First-principles data

crystal & space group & case & observed & functional & calculated band gap [eV] \\
\hline
rhombohedral SrSc$_{2}$HfO$_{6}$ (strontium scandium hafnium oxide) & R3, rhombohedral & - & - & DFT (PBEsol) & 4.51 \\
SbTe5 & P2/m & +3% biaxial strain in the (001) plane, other dimensions held & - & HSEsol & 0.00 \\
orthorhombic AgTaSe$_{3}$ (silver tantalum selenide) & Cmcm, orthorhombic & at the lattice parameters of AgTaS$_{3}$ & - & HSE06 hybrid DFT & 0.00 \\
trigonal AgSnGaF$_{6}$ (silver tin gallium fluoride) & P312, trigonal & (11$\bar{2}$0) biaxial strain, ε$_{∥}$ = -3%, ε$_{⊥}$ = 0 & - & HSE06 hybrid DFT & 3.96 \\
monoclinic Ta$_{4}$NbW intermetallic & C2/m, monoclinic & (010) biaxial strain, ε$_{∥}$ = +1.6%, ε$_{⊥}$ = 0 & - & HSE06 hybrid DFT & 0.00 \\
monoclinic Nb$_{5}$Rh intermetallic & P2/m, monoclinic & - & - & DFT (PBEsol) & 0.00 \\
rhombohedral Pd$_{2}$NiIn$_{4}$ intermetallic & R$\bar{3}$m, rhombohedral & - & - & HSE12s+SOC & 0.00 \\
tetragonal LaNiRuSn$_{2}$ intermetallic & I$\bar{4}$m2, tetragonal & - & - & TM & 0.00 \\
alpha-ThSi2-type LaSi$_{2}$ & - & - & band gap 0 eV (a metal, no gap) & TPSS & 0.00 \\
In2Sb2S3Se3 & R3m & +2% biaxial strain in the (0001) plane & - & DSH & 1.25 \\
rhombohedral V$_{3}$Nb$_{3}$Pt$_{2}$ intermetallic & R32, rhombohedral & at the lattice parameters of Ta$_{3}$Nb$_{3}$Pt$_{2}$ & - & HSE06 hybrid DFT & 0.00 \\
Rh2In3Sn & Fmm2 & - & - & HSE06 hybrid DFT & 0.00 \\
orthorhombic Ni$_{2}$TaAl$_{3}$ intermetallic & Cmmm, orthorhombic & - & - & OFR2 & 0.00 \\
In4BP5 & I-4m2 & - & - & HSE06 hybrid DFT & 0.94 \\
orthorhombic Zr$_{2}$Ni$_{2}$Sn intermetallic & Cmmm, orthorhombic & +1.5% (010) biaxial strain & - & HISS & 0.00 \\
IrGe & P213 & - & IrGe (B13, MnP type, Pnma): band gap 0 eV (a metal, no gap) & rMS-RPBEl & 0.00 \\
Ni2PdPt3Sb6 & R-3 & - & - & r2SCAN meta-GGA & 0.00 \\
monoclinic MgCu$_{2}$In$_{2}$S$_{5}$ (magnesium copper indium sulfide) & Cm, monoclinic & +1.5% (010) biaxial strain & - & HSE06 hybrid DFT & 1.21 \\
BaK$_2$O$_4$Pt & I$\bar{4}$m2, No. 119 & - & - & OFR2 & 0.00 \\
orthorhombic Sn$_{2}$Pb$_{3}$Si$_{3}$ (tin lead silicide) & Cmm2, orthorhombic & (001) biaxial strain, ε$_{∥}$ = +1%, ε$_{⊥}$ = 0 & - & vdW-DF-cx & 0.00 \\
tetragonal BaLiN (barium lithium nitride) & I4mm, tetragonal & - & - & HSE06 hybrid DFT & 1.47 \\
monoclinic Ge$_{4}$S$_{2}$SeTe & Cm, monoclinic & at 2 gigapascals & - & HSE06 hybrid DFT & 0.40 \\
cotunnite HfO$_{2}$ & Pnma, orthorhombic & (001) biaxial strain, ε$_{∥}$ = +2.4%, ε$_{⊥}$ = 0 & HfO2 (phase not stated): band gap 6.0 eV (gate dielectric) & evGW0@r2SCAN & 4.99 \\
monoclinic Zr$_{2}$W intermetallic & C2/m, monoclinic & - & - & DFT-LDA & 0.00 \\